PBEsol on HSE06 bands+SOC gives yttrium mononitride (YN) (No. 194) a 300 K electron mobility averaged over x, y and z of 155.0 cm2/V·s, an electron mobility perpendicular to the c axis at room temperature of 118.8 cm2/V·s, an electron mobility (∥ c, 300 K) of 227.4 cm2/V·s, an isotropically averaged hole mobility (T = 300 K) of 134.3 cm2/V·s, a hole mobility perpendicular to the c axis at room temperature of 75.85 cm2/V·s and a 300 K hole mobility along the crystallographic c axis of 251.1 cm2/V·s. Experimentally, YN (Fm-3m) has an electron mobility of 10.4 cm²/(V s) (film, 7.7e+19 carriers per cm³, 298 K, Hall mobility). PBEsol on HSE06 bands+SOC predicts that BaCa2Bi2 (P-3m1) has a 300 K electron mobility averaged over x, y and z of 58.39 cm2/V·s, an electron mobility perpendicular to the c axis at room temperature of 67.68 cm2/V·s, an electron mobility (∥ c, 300 K) of 39.82 cm2/V·s, an isotropically averaged hole mobility (T = 300 K) of 48.77 cm2/V·s, a hole mobility perpendicular to the c axis at room temperature of 28.91 cm2/V·s and a 300 K hole mobility along the crystallographic c axis of 88.51 cm2/V·s. PBEsol on HSE06 bands+SOC predicts that ordered Hf0.5Ti0.5S2 (No. 164) has a 300 K electron mobility averaged over x, y and z of 18.78 cm2/V·s, an electron mobility perpendicular to the c axis at room temperature of 24.97 cm2/V·s, an electron mobility (∥ c, 300 K) of 6.412 cm2/V·s, an electron mobility (strain-plane average, 300 K) of 24.97 cm2/V·s, a cross-plane electron mobility (normal to the strained plane, 300 K) of 6.412 cm2/V·s and an isotropically averaged hole mobility (T = 300 K) of 38.09 cm2/V·s. PBEsol on HSE06 bands+SOC predicts that MgZn2N2 (No. 164) (+1% biaxial strain in the (0001) plane) has a 300 K electron mobility averaged over x, y and z of 789.8 cm2/V·s, an electron mobility (strain-plane average, 300 K) of 769.1 cm2/V·s and a cross-plane electron mobility (normal to the strained plane, 300 K) of 831.2 cm2/V·s. PBEsol on HSE06 bands+SOC gives ordered Ga0.75Al0.25N (No. 156) a 300 K electron mobility averaged over x, y and z of 1310 cm2/V·s, an electron mobility perpendicular to the c axis at room temperature of 1367 cm2/V·s, an electron mobility (∥ c, 300 K) of 1195 cm2/V·s, an electron mobility (strain-plane average, 300 K) of 1367 cm2/V·s, a cross-plane electron mobility (normal to the strained plane, 300 K) of 1195 cm2/V·s and an isotropically averaged hole mobility (T = 300 K) of 42.68 cm2/V·s. In experiments on Ga0.75Al0.25N (alloy, amorphous), the electron mobility is 63.1 cm²/(V s) (film, 4.6e+10 carriers per cm³, Hall mobility, undoped, pulsed laser deposited). PBEsol on HSE06 bands+SOC gives ScInN2 (R3m) (+0.75% uniaxial strain along [0001]) a 300 K electron mobility averaged over x, y and z of 918.4 cm2/V·s, an electron mobility along the stress direction at room temperature of 719.1 cm2/V·s, an average electron mobility perpendicular to the stress at room temperature of 1018 cm2/V·s, an isotropically averaged hole mobility (T = 300 K) of 27.45 cm2/V·s, a μh along the stress axis at room temperature of 4.861 cm2/V·s and an average hole mobility perpendicular to the stress at room temperature of 38.74 cm2/V·s. PBEsol on HSE06 bands+SOC predicts that gallium monosulfide (GaS) (No. 166) (-1% uniaxial strain along [11-20]) has a 300 K electron mobility averaged over x, y and z of 83.53 cm2/V·s, an electron mobility along the stress direction at room temperature of 53.80 cm2/V·s, an average electron mobility perpendicular to the stress at room temperature of 98.39 cm2/V·s, an isotropically averaged hole mobility (T = 300 K) of 65.06 cm2/V·s, a μh along the stress axis at room temperature of 18.20 cm2/V·s and an average hole mobility perpendicular to the stress at room temperature of 88.49 cm2/V·s. Experimentally, unstrained GaS (P63/mmc) has an electron mobility of 12 cm²/(V s) (Hall mobility) and a hole mobility of 80 cm²/(V s). PBEsol on HSE06 bands+SOC predicts that half-Heusler TiPdSn (No. 216) has a 300 K electron mobility averaged over x, y and z of 141.6 cm2/V·s and an isotropically averaged hole mobility (T = 300 K) of 56.81 cm2/V·s. PBEsol on HSE06 bands+SOC predicts that Ga2AlP3 (No. 119) has a 300 K electron mobility averaged over x, y and z of 314.8 cm2/V·s, an electron mobility perpendicular to the c axis at room temperature of 301.3 cm2/V·s, an electron mobility (∥ c, 300 K) of 341.9 cm2/V·s, an isotropically averaged hole mobility (T = 300 K) of 180.9 cm2/V·s, a hole mobility perpendicular to the c axis at room temperature of 182.4 cm2/V·s and a 300 K hole mobility along the crystallographic c axis of 177.8 cm2/V·s. PBEsol on HSE06 bands+SOC predicts that monoclinic indium(II) selenide (No. 12) has a 300 K electron mobility averaged over x, y and z of 179.0 cm2/V·s and an isotropically averaged hole mobility (T = 300 K) of 139.7 cm2/V·s. When InSe (phase not stated) is measured, the electron mobility is 900 cm²/(V s) (298 K) and the hole mobility is 5 cm²/(V s). PBEsol on HSE06 bands+SOC predicts that TiSiC2 (No. 186) has a 300 K electron mobility averaged over x, y and z of 349.1 cm2/V·s, an electron mobility perpendicular to the c axis at room temperature of 522.3 cm2/V·s and an electron mobility (∥ c, 300 K) of 2.566 cm2/V·s. PBEsol on HSE06 bands+SOC gives SrMgSe2 (R-3m) (+1% biaxial strain in the (0001) plane) a 300 K electron mobility averaged over x, y and z of 194.0 cm2/V·s, an electron mobility (strain-plane average, 300 K) of 194.2 cm2/V·s, a cross-plane electron mobility (normal to the strained plane, 300 K) of 193.6 cm2/V·s, an isotropically averaged hole mobility (T = 300 K) of 42.32 cm2/V·s, a μh (strain-plane average, 300 K) of 28.78 cm2/V·s and a hole mobility μh normal to the plane of strain at room temperature of 69.41 cm2/V·s. PBEsol on HSE06 bands+SOC predicts that RbSnAs (R3m) has a 300 K electron mobility averaged over x, y and z of 1626 cm2/V·s, an electron mobility perpendicular to the c axis at room temperature of 1854 cm2/V·s, an electron mobility (∥ c, 300 K) of 1169 cm2/V·s, an isotropically averaged hole mobility (T = 300 K) of 129.5 cm2/V·s, a hole mobility perpendicular to the c axis at room temperature of 56.86 cm2/V·s and a 300 K hole mobility along the crystallographic c axis of 274.9 cm2/V·s. PBEsol on HSE06 bands+SOC predicts that Bi2S2Se (No. 160) has a 300 K electron mobility averaged over x, y and z of 340.7 cm2/V·s, an electron mobility perpendicular to the c axis at room temperature of 407.0 cm2/V·s, an electron mobility (∥ c, 300 K) of 208.2 cm2/V·s, an isotropically averaged hole mobility (T = 300 K) of 112.2 cm2/V·s, a hole mobility perpendicular to the c axis at room temperature of 128.8 cm2/V·s and a 300 K hole mobility along the crystallographic c axis of 78.93 cm2/V·s. Experiment gives Bi2S2Se (Pnma) an electron mobility of 21.1 cm²/(V s) (polycrystal, 99% dense, 6e+18 carriers per cm³, 295 K, Hall mobility, van der Pauw Hall effect). PBEsol on HSE06 bands+SOC gives ordered Ga0.5Al0.5N (No. 156) a 300 K electron mobility averaged over x, y and z of 1138 cm2/V·s, an electron mobility perpendicular to the c axis at room temperature of 1222 cm2/V·s, an electron mobility (∥ c, 300 K) of 970.5 cm2/V·s, an electron mobility (strain-plane average, 300 K) of 1096 cm2/V·s, a cross-plane electron mobility (normal to the strained plane, 300 K) of 1222 cm2/V·s and an isotropically averaged hole mobility (T = 300 K) of 42.90 cm2/V·s. Measurements on Ga0.5Al0.5N (alloy, P63mc) find an electron mobility of 33.6 cm²/(V s) (film, doped, 1.4e+18 carriers per cm³, 295 K, Hall mobility, van der Pauw Hall effect) and an electron mobility of 74 cm²/(V s) (film, 4.4e+18 carriers per cm³, n-type, Si-In co-doped). Measurements on Ga0.5Al0.5N (alloy, wurtzite, P63mc) find a hole mobility of 2.7 cm²/(V s) (film, 2.2e+17 carriers per cm³, p-type, Mg-doped, on AlN/sapphire template). PBEsol on HSE06 bands+SOC gives ScIn2N3 (No. 156) (-1% biaxial strain in the (0001) plane) a 300 K electron mobility averaged over x, y and z of 1074 cm2/V·s, an electron mobility (strain-plane average, 300 K) of 1155 cm2/V·s, a cross-plane electron mobility (normal to the strained plane, 300 K) of 912.0 cm2/V·s, an isotropically averaged hole mobility (T = 300 K) of 35.30 cm2/V·s, a μh (strain-plane average, 300 K) of 51.05 cm2/V·s and a hole mobility μh normal to the plane of strain at room temperature of 3.806 cm2/V·s. PBEsol on HSE06 bands+SOC predicts that Y2ScInN4 (No. 99) (-1% biaxial strain in the (001) plane) (remark: doubtful) has a 300 K electron mobility averaged over x, y and z of 230.1 cm2/V·s, an electron mobility (strain-plane average, 300 K) of 344.6 cm2/V·s, a cross-plane electron mobility (normal to the strained plane, 300 K) of 0.852 cm2/V·s, an isotropically averaged hole mobility (T = 300 K) of 111.5 cm2/V·s, a μh (strain-plane average, 300 K) of 161.6 cm2/V·s and a hole mobility μh normal to the plane of strain at room temperature of 11.38 cm2/V·s. PBEsol on HSE06 bands+SOC predicts that ordered Sc0.75In0.25N (No. 123) (+1.5% uniaxial strain along [001]) has a 300 K electron mobility averaged over x, y and z of 366.4 cm2/V·s, an average electron mobility perpendicular to the stress at room temperature of 549.5 cm2/V·s, an isotropically averaged hole mobility (T = 300 K) of 159.9 cm2/V·s and an average hole mobility perpendicular to the stress at room temperature of 232.2 cm2/V·s. PBEsol on HSE06 bands+SOC gives cubic lithium sulphide a 300 K electron mobility averaged over x, y and z of 126.7 cm2/V·s. PBEsol on HSE06 bands+SOC gives ScGaAl2N4 (Pm) (at 8 GPa) a 300 K electron mobility averaged over x, y and z of 440.8 cm2/V·s. PBEsol on HSE06 bands+SOC gives NbOsAs (No. 216) a 300 K electron mobility averaged over x, y and z of 505.1 cm2/V·s and an isotropically averaged hole mobility (T = 300 K) of 155.7 cm2/V·s. PBEsol on HSE06 bands+SOC gives r-BN (R3m) (-0.75% biaxial strain in the (0001) plane) (remark: doubtful: the result may have an error that comes from the set-up or the analysis) a 300 K electron mobility averaged over x, y and z of 207.2 cm2/V·s, an electron mobility (strain-plane average, 300 K) of 234.8 cm2/V·s, a cross-plane electron mobility (normal to the strained plane, 300 K) of 152.0 cm2/V·s, an isotropically averaged hole mobility (T = 300 K) of 143.2 cm2/V·s, a μh (strain-plane average, 300 K) of 202.1 cm2/V·s and a hole mobility μh normal to the plane of strain at room temperature of 25.48 cm2/V·s. In experiments on BN (cubic, F-43m), the hole mobility is 500 cm²/(V s) (5e+18 carriers per cm³, Hall mobility, p-type). In experiments on BN (zincblende, F-43m), the electron mobility is 200 cm²/(V s) (n-type, highest achieved, donor density 6e16 cm-3). PBEsol on HSE06 bands+SOC gives CaMg2Sb2 (No. 164) a 300 K electron mobility averaged over x, y and z of 140.4 cm2/V·s, an electron mobility perpendicular to the c axis at room temperature of 180.7 cm2/V·s, an electron mobility (∥ c, 300 K) of 59.76 cm2/V·s, an isotropically averaged hole mobility (T = 300 K) of 200.8 cm2/V·s, a hole mobility perpendicular to the c axis at room temperature of 143.4 cm2/V·s and a 300 K hole mobility along the crystallographic c axis of 315.6 cm2/V·s. PBEsol on HSE06 bands+SOC predicts that ordered W0.5Mo0.5S2 (No. 187) (+3% biaxial strain in the (0001) plane) has a 300 K electron mobility averaged over x, y and z of 305.5 cm2/V·s, an electron mobility (strain-plane average, 300 K) of 458.2 cm2/V·s, a cross-plane electron mobility (normal to the strained plane, 300 K) of 0.011 cm2/V·s, an isotropically averaged hole mobility (T = 300 K) of 1019 cm2/V·s, a μh (strain-plane average, 300 K) of 1282 cm2/V·s and a hole mobility μh normal to the plane of strain at room temperature of 494.8 cm2/V·s.